Relaxed structures from a DFT study of Pd on Sr's site in SrTiO3 (Pm-3m)

They can include metastable forms and reference structures, such as a clean host or a free molecule. Learned potentials proposed many of the starting structures, and made any amorphous part.

A periodic cell (O78PdSr25Ti26, charge -2), relaxed in r2SCAN:
130
Lattice="11.72 3.9067 0 0 11.72 -3.9067 3.9067 0 11.72" pbc="T T T"
O 5.906 13.687 -3.906
O 2.078 7.809 -1.953
O 7.818 9.653 -2.007
Ti 1.918 9.78 -1.979
Ti 9.765 9.764 -1.956
O 5.973 11.717 -1.971
Ti 9.788 13.689 -1.993
O 5.752 7.81 -1.936
Ti 5.843 9.765 -1.944
O 3.919 9.868 -1.9
O 11.725 9.88 -1.901
O 1.919 11.719 -1.884
O 9.653 11.718 -1.929
O 11.724 13.512 -1.938
O 7.814 13.778 -1.908
Pd 0.133 0.111 -0.005
O 1.996 2.023 -0.001
Sr 3.918 3.901 -0.002
Sr 7.835 3.899 -0.003
O 5.818 5.846 0
O 2.006 5.862 0.001
O 9.745 5.945 0
Sr 3.904 7.815 -0.01
Sr 7.821 7.813 -0.006
Sr 11.728 7.798 -0.012
O 1.92 9.747 0.005
O 9.723 9.745 0.002
O 5.917 9.783 -0.001
Sr 3.905 11.72 -0.002
Sr 7.822 11.721 -0.013
Sr 11.726 11.709 -0.001
O 9.809 13.682 0.006
O 3.918 1.847 1.923
Ti 1.93 1.919 1.93
O 7.809 5.749 1.916
Ti 9.809 5.82 1.91
Ti 5.884 5.864 1.947
O 5.994 7.819 1.938
O 3.912 9.63 1.915
O 11.724 9.633 1.901
Ti 1.957 9.759 1.949
O 2.099 11.72 1.94
O 9.915 11.722 1.945
O 7.819 13.528 1.91
Ti 9.771 13.66 1.931
Ti 5.86 1.954 1.959
O 2.083 3.916 1.956
O 5.749 3.911 1.962
O 9.82 3.906 1.994
Ti 1.969 5.839 1.953
O 3.907 5.992 1.999
O 11.721 6.029 2.042
O 1.82 7.813 1.968
O 9.641 7.822 1.983
Ti 9.777 9.742 1.957
Ti 5.869 9.773 1.974
O 7.821 9.906 1.997
O 5.723 11.718 1.965
O 11.723 13.819 1.984
O 5.823 1.941 3.908
O 2.002 1.975 3.912
Sr 3.906 3.894 3.896
Sr 7.818 3.904 3.894
Sr 11.723 3.894 3.883
O 5.906 5.867 3.904
O 9.722 5.851 3.912
Sr 3.908 7.826 3.911
Sr 7.813 7.807 3.905
Sr 11.726 7.819 3.917
O 5.831 9.754 3.9
O 9.827 9.785 3.91
O 13.627 9.753 3.909
Sr 3.904 11.721 3.919
Sr 7.828 11.723 3.907
Sr 11.732 11.724 3.916
O 9.735 13.656 3.907
O 13.708 13.683 3.903
O 6 3.902 5.849
O 3.912 5.723 5.809
O 11.721 5.716 5.81
Ti 9.763 5.85 5.836
O 7.826 9.632 5.805
O 3.911 9.826 5.845
O 6.04 11.717 5.798
O 13.797 11.711 5.838
O 11.724 13.546 5.818
Ti 5.865 1.961 5.878
O 3.912 2.09 5.909
O 9.629 3.904 5.875
Ti 5.856 5.88 5.854
Ti 13.675 5.862 5.856
O 7.817 5.987 5.905
O 5.744 7.804 5.856
O 9.904 7.809 5.852
O 13.544 7.811 5.882
Ti 5.826 9.806 5.899
Ti 9.748 9.758 5.866
Ti 13.667 9.782 5.86
O 11.726 9.886 5.915
O 9.647 11.715 5.883
Ti 9.768 13.671 5.853
Ti 13.694 13.707 5.879
O 5.917 1.96 7.806
Sr 3.909 3.913 7.821
Sr 7.808 3.897 7.821
Sr 11.72 3.907 7.803
O 13.621 5.842 7.811
O 5.812 5.86 7.809
O 9.814 5.871 7.814
Sr 3.904 7.833 7.814
Sr 7.817 7.807 7.82
Sr 11.729 7.802 7.82
O 5.975 9.707 7.813
O 9.719 9.748 7.815
O 13.737 9.793 7.814
Sr 7.806 11.719 7.824
Sr 11.713 11.72 7.815
O 13.583 13.599 7.813
O 3.91 1.908 9.666
O 13.511 3.904 9.731
O 7.819 5.742 9.717
O 13.784 7.819 9.74
Ti 5.845 1.926 9.799
O 7.826 2.075 9.795
O 5.753 3.913 9.76
O 9.895 3.905 9.758
Ti 13.71 5.832 9.785
Ti 5.869 5.856 9.764
Ti 9.789 5.858 9.756
O 11.718 5.979 9.805

A periodic cell (O78PdSr25Ti26, charge -1, atomic moments summing to 1 μB), relaxed in r2SCAN:
130
Lattice="11.72 3.9067 0 0 11.72 -3.9067 3.9067 0 11.72" pbc="T T T"
O 7.802 9.62 -1.998
Ti 1.923 9.759 -1.968
Ti 9.758 9.771 -1.951
O 1.748 11.709 -1.996
O 5.995 11.721 -1.966
O 11.704 13.463 -1.961
Ti 9.79 13.691 -1.986
O 2.098 7.809 -1.936
O 5.702 7.816 -1.929
Ti 5.839 9.771 -1.94
O 3.89 9.931 -1.896
O 11.713 9.906 -1.905
O 9.601 11.714 -1.935
O 7.797 13.812 -1.901
O 1.892 1.967 -0.006
O 5.899 1.969 0.006
Sr 3.918 3.914 -0.001
Sr 7.84 3.909 0.002
O 5.802 5.839 0.001
O 1.994 5.851 0.004
O 9.757 5.935 0.007
Sr 3.901 7.819 0.007
Sr 7.809 7.813 0.007
Sr 11.723 7.805 -0.002
O 9.715 9.741 0.002
O 1.9 9.786 -0.005
O 5.896 9.786 0.003
Sr 3.911 11.715 0.024
Sr 7.817 11.72 -0.005
Sr 11.709 11.713 0.001
O 9.804 13.688 0.001
Pd 0.339 0.296 0.176
O 3.883 1.787 1.9
O 2.116 3.901 1.949
O 7.798 5.716 1.918
Ti 9.803 5.839 1.938
O 1.793 7.811 1.948
O 5.995 7.812 1.94
O 3.896 9.618 1.913
O 11.717 9.608 1.907
O 9.914 11.718 1.942
O 7.805 13.525 1.903
Ti 9.764 13.663 1.935
Ti 5.869 1.95 1.951
Ti 1.954 1.981 1.991
O 5.696 3.9 1.97
O 9.873 3.906 1.968
Ti 1.955 5.873 1.955
Ti 5.876 5.858 1.951
O 3.897 6.012 2.001
O 9.593 7.82 1.984
Ti 9.766 9.744 1.961
Ti 1.948 9.779 1.963
Ti 5.861 9.767 1.977
O 7.808 9.92 1.994
O 2.092 11.717 1.959
O 5.702 11.719 1.976
O 11.713 13.816 1.993
O 11.699 6.095 2.091
O 2.023 1.925 3.902
O 5.789 1.934 3.911
Sr 3.909 3.92 3.924
Sr 7.814 3.906 3.904
Sr 11.719 3.904 3.894
O 9.682 5.839 3.916
O 5.901 5.862 3.906
Sr 3.902 7.826 3.917
Sr 7.8 7.81 3.911
Sr 11.705 7.84 3.941
O 5.812 9.738 3.901
O 9.819 9.788 3.909
O 13.617 9.756 3.903
Sr 3.904 11.717 3.931
Sr 7.82 11.717 3.898
Sr 11.72 11.731 3.916
O 9.706 13.651 3.91
O 13.704 13.67 3.904
O 3.899 5.728 5.817
O 11.715 5.717 5.795
Ti 9.755 5.854 5.845
O 5.736 7.801 5.846
O 7.814 9.625 5.803
O 6.041 11.707 5.793
O 13.782 11.711 5.842
O 11.709 13.541 5.813
Ti 5.852 1.958 5.862
O 3.899 2.091 5.92
O 5.988 3.902 5.851
O 9.623 3.901 5.881
Ti 5.849 5.881 5.858
Ti 13.663 5.869 5.893
O 7.804 5.984 5.917
O 9.891 7.807 5.851
O 13.535 7.804 5.861
O 3.902 9.837 5.86
Ti 5.828 9.801 5.897
Ti 9.737 9.765 5.868
Ti 13.659 9.793 5.863
O 11.714 9.881 5.909
O 9.626 11.717 5.887
Ti 9.774 13.674 5.855
Ti 13.696 13.714 5.886
O 5.908 1.97 7.817
Sr 3.902 3.922 7.82
Sr 7.808 3.902 7.806
Sr 11.711 3.905 7.809
O 13.604 5.85 7.811
O 5.799 5.858 7.817
O 9.817 5.873 7.816
Sr 3.899 7.829 7.803
Sr 7.812 7.805 7.815
Sr 11.715 7.812 7.825
O 5.963 9.684 7.805
O 9.704 9.749 7.819
O 13.716 9.778 7.812
Sr 7.791 11.721 7.822
Sr 11.708 11.718 7.81
O 13.576 13.611 7.813
O 3.891 1.832 9.694
O 13.498 3.902 9.739
O 7.804 5.713 9.716
O 13.803 7.811 9.742
Ti 5.858 1.941 9.767
O 7.802 2.09 9.824
O 5.714 3.902 9.769
O 9.887 3.905 9.754
Ti 13.7 5.848 9.802
Ti 5.859 5.856 9.768
Ti 9.777 5.86 9.764
O 11.709 5.995 9.813

A periodic cell (O78PdSr25Ti26, charge +1, atomic moments summing to 0.9 μB), relaxed in r2SCAN:
130
Lattice="11.72 3.9067 0 0 11.72 -3.9067 3.9067 0 11.72" pbc="T T T"
O 5.967 13.693 -3.901
O 1.562 11.721 -2.081
O 7.79 9.647 -2.011
Ti 1.912 9.739 -1.96
O 6.016 11.746 -1.952
O 11.702 13.377 -1.983
Ti 9.823 13.634 -1.973
O 2.106 7.817 -1.931
O 5.718 7.832 -1.946
Ti 5.839 9.801 -1.94
Ti 9.757 9.76 -1.938
O 11.706 9.894 -1.878
O 3.862 9.99 -1.898
O 9.577 11.719 -1.949
O 7.816 13.899 -1.853
O 1.565 1.829 -0.003
Sr 3.938 3.946 -0.022
Sr 7.861 3.881 -0.032
O 10.12 5.733 -0.003
O 2.029 5.863 0.009
O 5.727 5.865 0.008
Sr 3.896 7.839 0.009
Sr 7.759 7.88 -0.005
Sr 11.713 7.865 0.008
O 1.877 9.833 -0.017
O 5.891 9.78 -0.003
O 9.697 9.782 0.008
Sr 7.804 11.727 0.003
Sr 11.711 11.725 0.015
O 9.828 13.729 -0.017
Sr 3.938 11.702 0.059
Pd 11.707 4.592 0.685
O 3.861 1.762 1.774
O 10.128 3.905 1.828
O 7.833 5.657 1.782
O 7.799 13.584 1.827
Ti 5.916 1.973 1.947
O 2.126 3.892 1.912
O 1.818 7.809 1.92
O 6.004 7.799 1.943
O 9.578 7.794 1.912
O 11.712 9.623 1.897
O 3.892 9.655 1.893
O 9.866 11.723 1.946
Ti 2.043 2.03 2.036
O 5.667 3.906 1.965
Ti 1.933 5.906 1.964
Ti 5.814 5.863 1.966
Ti 9.663 5.938 2.045
Ti 1.936 9.789 1.984
Ti 5.852 9.765 1.994
Ti 9.748 9.817 1.963
O 7.806 9.89 2.005
O 2.018 11.722 1.99
O 5.751 11.719 1.975
Ti 9.745 13.702 1.955
O 11.695 13.759 2.031
O 3.904 6.009 2.059
O 11.707 6.104 2.2
O 2.127 1.899 3.895
O 5.708 1.95 3.903
O 9.576 5.81 3.898
O 5.987 5.852 3.901
Sr 3.892 7.841 3.945
O 5.791 9.733 3.897
O 9.815 9.759 3.896
O 13.589 9.756 3.895
Sr 3.899 11.68 3.924
Sr 7.795 11.723 3.908
Sr 11.711 11.748 3.932
O 13.717 13.631 3.893
O 9.612 13.668 3.914
Sr 7.764 3.902 3.975
Sr 11.715 3.908 3.956
Sr 3.923 3.953 3.964
Sr 7.754 7.869 3.969
Sr 11.702 7.897 3.987
O 11.705 5.797 5.69
O 3.902 5.801 5.779
O 5.795 7.797 5.849
O 9.815 7.805 5.841
O 13.602 7.802 5.827
O 7.799 9.697 5.795
O 5.941 11.708 5.781
O 11.686 13.595 5.756
Ti 5.84 1.962 5.87
O 5.914 3.901 5.855
O 9.68 3.912 5.891
Ti 5.858 5.894 5.88
Ti 9.764 5.877 5.918
Ti 13.659 5.881 5.91
O 3.882 9.761 5.865
Ti 5.799 9.818 5.922
Ti 9.718 9.784 5.876
O 11.703 9.819 5.925
Ti 13.659 9.799 5.869
O 9.666 11.722 5.861
O 13.708 11.701 5.852
Ti 9.761 13.683 5.875
Ti 13.689 13.714 5.903
O 3.89 2.018 6.022
O 7.812 5.917 6.003
O 6.019 1.977 7.816
Sr 3.905 3.943 7.812
Sr 7.799 3.911 7.833
Sr 11.703 3.89 7.825
O 5.752 5.847 7.829
O 9.921 5.884 7.825
O 13.463 5.895 7.809
Sr 3.898 7.809 7.79
Sr 7.804 7.82 7.828
Sr 11.708 7.845 7.835
O 5.943 9.694 7.802
O 13.73 9.738 7.821
O 9.679 9.769 7.814
Sr 7.757 11.701 7.782
Sr 11.704 11.709 7.795
O 13.528 13.606 7.799
O 3.882 1.924 9.457
Ti 5.816 1.936 9.733
O 13.542 3.896 9.681
O 7.811 5.755 9.665
O 5.754 3.897 9.825
O 9.832 3.917 9.757
Ti 13.725 5.839 9.75
Ti 5.871 5.858 9.78
Ti 9.787 5.877 9.805
O 13.75 7.802 9.829
O 7.756 2.031 9.967
O 11.733 5.959 9.976

A periodic cell (O78PdSr25Ti26, charge -2), relaxed in r2SCAN:
130
Lattice="11.72 3.9067 0 0 11.72 -3.9067 3.9067 0 11.72" pbc="T T T"
O 0.001 5.864 -1.953
O 1.963 7.808 -1.95
O 5.857 7.815 -1.951
Ti 1.919 9.791 -1.976
O 7.808 9.767 -1.952
Ti 9.764 9.765 -1.953
O 5.851 11.719 -1.957
Ti 9.791 13.7 -1.982
O 3.909 9.759 -1.948
Ti 5.846 9.768 -1.947
O 2.013 11.718 -1.884
O 9.758 11.715 -1.944
O 11.717 13.614 -1.893
O 7.808 13.663 -1.948
O 2.004 1.999 0.006
O 5.861 1.955 0.001
Sr 3.907 3.901 -0.001
Sr 7.837 3.902 0.002
O 1.952 5.857 0.002
O 5.863 5.855 -0.002
O 9.716 5.916 0.002
Sr 3.895 7.824 -0.01
Sr 7.819 7.814 -0.004
Sr 11.724 7.791 -0.002
O 1.965 9.753 0.005
O 5.861 9.774 0.004
O 9.772 9.76 0.004
Sr 3.903 11.721 0.003
Sr 7.821 11.728 -0.012
Sr 11.723 11.72 -0.004
O 9.756 13.664 0.001
Ti 1.927 1.92 1.933
Ti 9.798 5.827 1.925
Ti 5.877 5.864 1.95
O 5.86 7.816 1.94
O 7.818 9.773 1.949
O 7.815 13.672 1.95
Ti 9.768 13.669 1.939
O 11.718 13.677 1.94
O 3.912 1.963 1.959
Ti 5.861 1.953 1.958
O 1.962 3.908 1.957
O 5.869 3.91 1.953
O 9.707 3.906 2.014
Ti 1.959 5.846 1.953
O 3.912 5.862 1.951
O 7.812 5.872 1.956
O 11.72 5.919 2.019
O 1.953 7.807 1.953
O 9.76 7.816 1.965
Ti 1.952 9.763 1.956
O 3.91 9.769 1.964
Ti 5.865 9.77 1.971
Ti 9.771 9.75 1.957
O 11.723 9.759 1.953
O 5.859 11.723 1.964
O 9.773 11.716 1.956
O 1.968 1.967 3.914
O 5.858 1.951 3.912
Sr 3.898 3.895 3.899
Sr 7.813 3.905 3.902
Sr 11.725 3.904 3.881
O 1.954 5.86 3.907
O 5.857 5.867 3.904
O 9.752 5.867 3.91
Sr 3.904 7.817 3.905
Sr 7.813 7.814 3.907
Sr 11.724 7.81 3.91
O 5.877 9.75 3.901
O 9.77 9.768 3.91
Sr 3.903 11.723 3.914
Sr 7.819 11.723 3.909
Sr 11.73 11.732 3.918
O 9.768 13.672 3.901
O 13.657 13.663 3.896
O 5.858 3.912 5.849
Ti 9.764 5.857 5.844
O 11.717 5.855 5.847
O 3.906 9.702 5.778
O 5.939 11.721 5.773
O 1.955 0 5.857
O 3.909 1.952 5.873
Ti 5.861 1.96 5.877
O 9.767 3.904 5.856
O 3.905 5.864 5.861
Ti 5.856 5.879 5.857
O 7.811 5.856 5.863
Ti 13.673 5.865 5.862
O 5.865 7.811 5.859
O 9.771 7.81 5.865
O 13.672 7.82 5.861
O 7.817 9.748 5.86
Ti 5.829 9.8 5.891
Ti 9.749 9.764 5.865
O 11.716 9.767 5.863
Ti 13.668 9.784 5.861
O 9.753 11.717 5.864
O 13.666 11.718 5.854
Ti 9.768 13.674 5.858
O 11.713 13.657 5.857
Ti 13.7 13.707 5.885
Pd 3.922 11.719 7.553
O 5.877 1.974 7.808
Sr 3.905 3.909 7.817
Sr 7.806 3.899 7.827
Sr 11.725 3.906 7.809
O 5.857 5.859 7.811
O 9.768 5.858 7.809
O 13.657 5.872 7.805
Sr 3.905 7.835 7.821
Sr 7.808 7.813 7.819
Sr 11.734 7.804 7.824
O 5.912 9.718 7.816
O 9.764 9.767 7.817
O 13.676 9.776 7.813
Sr 7.792 11.725 7.818
Sr 11.72 11.725 7.815
O 13.622 13.621 7.812
O 3.91 2.022 9.687
O 13.597 3.91 9.686
Ti 5.839 1.927 9.799
O 7.82 1.972 9.766
O 5.867 3.913 9.769
O 9.783 3.909 9.767
Ti 13.709 5.835 9.793
Ti 5.865 5.858 9.768
O 7.82 5.858 9.766
Ti 9.785 5.859 9.763
O 11.718 5.878 9.766
O 13.668 7.82 9.762

A periodic cell (O36PdSr11Ti12, charge -2), relaxed in r2SCAN with forces of up to 0.15 eV/Å left:
60
Lattice="3.9067 7.8133 3.9067 3.9067 3.9067 -7.8133 -3.9067 7.8133 -3.9067" pbc="T T T"
O 1.957 7.812 -9.761
O 0 9.715 -9.698
O 1.969 15.635 -9.748
O 1.902 5.92 -7.807
Sr 0.011 7.821 -7.813
O 1.969 9.757 -7.807
Sr -0.006 11.719 -7.802
O 1.961 13.686 -7.803
Ti 1.972 5.836 -5.875
O 0.003 5.856 -5.86
O -1.877 7.818 -5.91
O 1.925 7.82 -5.85
O 3.909 9.748 -5.856
O 0.013 9.793 -5.875
Ti 1.962 9.758 -5.867
O 1.972 11.723 -5.863
O 0.005 13.677 -5.855
Ti 1.968 13.688 -5.863
O 3.91 13.69 -5.858
O 1.9 3.911 -5.781
O 3.904 5.94 -5.782
Ti -1.969 9.743 -5.842
O 1.943 15.628 -5.843
Sr 0 3.915 -3.895
O -1.888 5.805 -3.906
O 1.943 5.888 -3.894
Sr 0.011 7.813 -3.913
Sr 3.909 7.821 -3.902
O 5.809 9.723 -3.896
O 1.954 9.768 -3.901
O -1.868 9.851 -3.91
Sr 0.006 11.728 -3.905
Sr 3.924 11.727 -3.901
O 1.97 13.668 -3.909
Pd -3.756 7.995 -3.757
O 0.007 2.013 -1.997
O 1.964 3.914 -1.984
Ti -1.983 5.89 -1.983
Ti -1.986 9.758 -1.988
Ti 5.886 9.799 -1.963
O 1.972 11.722 -1.965
O 0.01 13.628 -2.006
O 0.006 5.85 -1.942
Ti 1.946 5.851 -1.944
O -1.872 7.813 -1.872
O 1.948 7.816 -1.933
O 0.01 9.782 -1.94
Ti 1.95 9.781 -1.938
O 3.904 9.758 -1.939
Ti 1.943 13.705 -1.927
Sr 0.01 3.928 0.009
O 1.954 5.84 0.002
Sr 0.01 7.827 0.01
Sr 3.912 7.82 0.017
O 1.96 9.786 0.004
O 5.856 9.76 0.004
Sr 0.001 11.725 0.002
O 1.892 7.813 1.89
Ti 1.991 5.885 1.992
Ti 1.989 9.752 1.989

A periodic cell (O78PdSr25Ti26, charge -2), relaxed in r2SCAN:
130
Lattice="11.72 3.9067 0 0 11.72 -3.9067 3.9067 0 11.72" pbc="T T T"
Ti 1.917 9.794 -1.981
O 7.808 9.769 -1.953
Ti 9.762 9.769 -1.955
O 11.719 9.768 -1.953
O 5.85 11.72 -1.955
Ti 9.787 13.701 -1.986
O 1.959 7.809 -1.944
O 3.91 9.755 -1.947
Ti 5.843 9.77 -1.948
O 2.024 11.718 -1.883
O 9.758 11.717 -1.948
O 11.716 13.616 -1.891
O 7.808 13.664 -1.948
O 2.027 2.029 0.002
O 5.859 1.954 0
Sr 3.91 3.907 -0.002
Sr 7.838 3.903 -0.003
O 1.95 5.851 0.001
O 5.866 5.862 -0.003
O 9.705 5.926 -0.001
Sr 3.894 7.825 -0.01
Sr 7.817 7.817 -0.004
Sr 11.721 7.801 -0.006
O 1.962 9.759 0.006
O 5.861 9.771 0.004
O 9.769 9.764 0.003
Sr 3.903 11.724 0.003
Sr 7.82 11.73 -0.012
Sr 11.722 11.722 -0.005
O 9.755 13.663 0.002
Pd 0.112 0.144 0.112
Ti 1.926 1.924 1.928
O 5.868 3.912 1.949
Ti 9.796 5.83 1.922
O 3.912 5.867 1.949
Ti 5.877 5.865 1.95
O 5.861 7.819 1.949
Ti 9.767 13.67 1.938
O 11.718 13.678 1.942
O 3.915 1.965 1.964
Ti 5.857 1.956 1.957
O 1.964 3.913 1.965
O 9.706 3.907 2.019
Ti 1.959 5.846 1.953
O 7.811 5.872 1.959
O 11.719 5.933 2.025
O 1.952 7.809 1.952
O 9.756 7.82 1.963
Ti 1.953 9.764 1.952
O 3.909 9.771 1.961
Ti 5.863 9.772 1.969
O 7.815 9.777 1.953
Ti 9.77 9.751 1.957
O 11.722 9.764 1.951
O 5.858 11.724 1.957
O 9.77 11.718 1.958
O 1.964 1.962 3.916
O 5.862 1.957 3.913
Sr 3.897 3.897 3.898
Sr 7.811 3.905 3.902
Sr 11.722 3.905 3.891
O 5.855 5.86 3.903
O 9.753 5.87 3.911
Sr 3.902 7.819 3.905
Sr 7.813 7.815 3.907
Sr 11.723 7.812 3.909
O 5.869 9.763 3.904
O 9.772 9.768 3.91
O 13.673 9.77 3.907
Sr 3.901 11.724 3.93
Sr 7.814 11.724 3.911
Sr 11.729 11.734 3.915
O 9.77 13.676 3.901
O 13.661 13.665 3.9
Ti 9.763 5.858 5.843
O 5.863 7.813 5.845
O 3.905 9.713 5.8
O 5.925 11.721 5.803
O 1.953 0.001 5.862
O 3.908 1.954 5.869
Ti 5.858 1.959 5.876
O 7.813 1.955 5.863
O 5.857 3.913 5.859
O 9.766 3.906 5.853
O 3.904 5.865 5.861
Ti 5.856 5.879 5.857
O 7.809 5.858 5.862
O 11.716 5.858 5.853
Ti 13.674 5.865 5.858
O 9.769 7.812 5.868
O 13.671 7.821 5.862
Ti 5.828 9.8 5.891
O 7.816 9.754 5.852
Ti 9.749 9.765 5.863
O 11.715 9.767 5.863
Ti 13.668 9.784 5.86
O 9.756 11.718 5.863
O 13.666 11.72 5.853
Ti 9.765 13.676 5.856
O 11.714 13.663 5.852
Ti 13.699 13.707 5.883
O 5.867 1.961 7.812
Sr 3.904 3.909 7.818
Sr 7.805 3.901 7.825
Sr 11.725 3.908 7.811
O 5.857 5.872 7.809
O 9.764 5.856 7.809
O 13.665 5.869 7.809
Sr 3.903 7.841 7.817
Sr 7.809 7.814 7.817
Sr 11.732 7.805 7.823
O 5.921 9.707 7.812
O 9.761 9.771 7.815
O 13.675 9.777 7.812
Sr 7.797 11.726 7.813
Sr 11.719 11.728 7.814
O 13.616 13.622 7.809
O 3.909 2.018 9.711
O 13.614 3.909 9.706
Ti 5.837 1.929 9.798
O 7.82 1.967 9.755
O 5.867 3.916 9.752
O 9.777 3.91 9.77
Ti 13.707 5.838 9.792
Ti 5.863 5.863 9.766
O 7.819 5.862 9.767
Ti 9.782 5.861 9.761
O 11.718 5.871 9.757
O 9.769 7.815 9.765
O 13.665 7.821 9.757

A periodic cell (O36PdSr11Ti12, charge -2), relaxed in r2SCAN:
60
Lattice="3.9067 7.8133 3.9067 3.9067 3.9067 -7.8133 -3.9067 7.8133 -3.9067" pbc="T T T"
O -0.002 9.719 -9.709
O 1.968 9.751 -7.819
Sr -0.008 11.716 -7.824
O 1.957 13.696 -7.816
Ti 1.966 5.837 -5.894
O 0 5.862 -5.859
O 1.934 7.814 -5.851
Ti -1.98 9.733 -5.851
O 3.904 9.748 -5.868
O 0.006 9.784 -5.88
Ti 1.953 9.76 -5.882
O 1.964 11.72 -5.877
Ti 1.964 13.69 -5.869
O 3.907 13.688 -5.879
O 3.904 5.922 -5.811
O 1.945 15.626 -5.846
O 1.951 5.875 -3.908
Sr -0.005 7.807 -3.917
Sr 3.903 7.814 -3.912
Pd -3.871 7.869 -3.882
O 5.807 9.71 -3.908
O -1.88 9.828 -3.916
O 1.953 9.771 -3.91
Sr 0.002 11.72 -3.914
Sr 3.916 11.725 -3.913
O 1.969 13.653 -3.916
O 5.794 13.737 -3.91
Sr 3.908 15.628 -3.92
O 0.003 2.013 -2.008
O -1.953 3.912 -1.957
O 1.969 3.91 -1.973
O 0.003 5.847 -1.954
Ti 1.939 5.846 -1.959
Ti -1.991 5.874 -1.996
O 3.909 5.863 -1.955
Ti -1.991 9.737 -1.994
Ti 1.947 9.775 -1.953
Ti 5.881 9.803 -1.972
O 1.976 11.721 -1.966
O 0.005 13.62 -2.018
O 2.018 15.628 -2.022
O -1.875 7.815 -1.884
O 1.947 7.817 -1.949
O 3.905 9.748 -1.95
O 0.007 9.791 -1.942
O 5.799 11.722 -1.898
Ti 1.938 13.699 -1.936
Sr 0 3.906 -0.006
O 1.945 5.848 -0.01
Sr 0.001 7.811 -0.005
Sr 3.911 7.814 0
O 1.955 9.782 -0.002
O 5.855 9.771 -0.004
Sr -0.004 11.716 -0.009
Sr 3.9 11.719 -0.002
O 2.01 13.623 -0.008
O 1.957 3.91 1.945
O 1.888 7.814 1.884
Ti 1.984 5.869 1.981
Ti 1.984 9.735 1.976

A periodic cell (O78PdSr25Ti26, charge -2), relaxed in r2SCAN:
130
Lattice="11.72 3.9067 0 0 11.72 -3.9067 3.9067 0 11.72" pbc="T T T"
Ti 1.916 9.786 -1.982
O 7.806 9.766 -1.954
Ti 9.761 9.763 -1.956
O 5.847 11.716 -1.957
Ti 9.786 13.697 -1.987
O 1.957 7.806 -1.947
O 3.909 9.751 -1.947
Ti 5.842 9.765 -1.949
O 2.02 11.715 -1.886
O 9.759 11.712 -1.946
O 11.716 13.613 -1.893
O 7.806 13.658 -1.95
Pd 0.044 0.063 0.034
O 2.02 2.014 0.002
Sr 3.907 3.901 -0.002
Sr 7.835 3.898 -0.003
O 1.949 5.85 0
O 5.866 5.856 -0.003
O 9.702 5.923 -0.001
Sr 3.893 7.819 -0.01
Sr 7.816 7.813 -0.006
Sr 11.72 7.791 -0.007
O 1.962 9.754 0.005
O 5.859 9.768 0.003
O 9.768 9.757 0.002
Sr 3.901 11.718 0.001
Sr 7.819 11.725 -0.013
Sr 11.72 11.716 -0.006
O 9.754 13.661 0.001
Ti 1.924 1.916 1.927
O 5.869 3.908 1.95
Ti 9.795 5.826 1.92
O 3.91 5.86 1.948
Ti 5.875 5.86 1.949
O 5.858 7.814 1.946
Ti 9.766 13.665 1.937
O 11.717 13.672 1.941
O 3.913 1.962 1.963
Ti 5.856 1.95 1.956
O 1.96 3.908 1.961
O 9.702 3.903 2.015
Ti 1.957 5.84 1.952
O 7.809 5.87 1.961
O 11.72 5.92 2.016
O 1.952 7.805 1.953
O 9.76 7.814 1.965
Ti 9.769 9.747 1.955
Ti 1.951 9.76 1.952
O 3.909 9.767 1.961
Ti 5.862 9.767 1.968
O 7.815 9.77 1.951
O 11.721 9.76 1.951
O 1.951 11.717 1.952
O 5.858 11.719 1.958
O 9.768 11.713 1.955
O 7.811 13.671 1.955
O 1.96 1.96 3.913
O 5.86 1.95 3.912
Sr 3.895 3.891 3.896
Sr 7.81 3.901 3.901
Sr 11.721 3.901 3.886
O 1.952 5.857 3.906
O 5.852 5.857 3.903
O 9.756 5.863 3.91
Sr 3.901 7.814 3.903
Sr 7.812 7.811 3.905
Sr 11.722 7.806 3.907
O 5.869 9.756 3.903
O 9.771 9.765 3.909
Sr 3.9 11.719 3.927
Sr 7.814 11.72 3.91
Sr 11.728 11.729 3.914
O 9.769 13.67 3.9
O 13.66 13.664 3.899
Ti 9.762 5.854 5.842
O 5.863 7.808 5.848
O 3.904 9.708 5.797
O 5.924 11.718 5.797
O 3.907 1.948 5.866
Ti 5.857 1.955 5.874
O 5.855 3.908 5.855
O 9.765 3.901 5.854
O 3.903 5.862 5.861
Ti 5.855 5.874 5.856
O 7.809 5.853 5.859
O 11.716 5.854 5.854
Ti 13.673 5.86 5.857
O 9.767 7.808 5.865
O 13.671 7.817 5.862
Ti 5.828 9.795 5.89
O 7.815 9.751 5.852
Ti 9.749 9.761 5.862
O 11.714 9.762 5.862
Ti 13.667 9.778 5.86
O 9.756 11.714 5.862
O 13.664 11.716 5.85
Ti 9.764 13.671 5.855
O 11.712 13.661 5.852
Ti 13.697 13.701 5.882
O 5.865 1.96 7.81
Sr 3.903 3.904 7.817
Sr 7.804 3.896 7.824
Sr 11.723 3.902 7.81
O 5.856 5.864 7.809
O 9.761 5.853 7.808
O 13.665 5.865 7.808
Sr 3.902 7.834 7.817
Sr 7.807 7.809 7.816
Sr 11.731 7.801 7.822
O 5.92 9.704 7.812
O 9.76 9.765 7.814
O 13.673 9.775 7.81
Sr 7.791 11.72 7.814
Sr 11.716 11.722 7.814
O 13.614 13.615 7.809
O 9.764 13.671 7.812
O 3.908 2.014 9.709
O 13.611 3.907 9.704
Ti 5.836 1.923 9.798
O 7.819 1.962 9.756
O 5.867 3.911 9.757
O 9.775 3.906 9.767
Ti 13.707 5.831 9.791
O 3.905 5.857 9.765
Ti 5.862 5.856 9.766
O 7.817 5.858 9.766
Ti 9.781 5.856 9.76
O 11.716 5.868 9.755
O 9.767 7.81 9.766
O 13.664 7.818 9.755
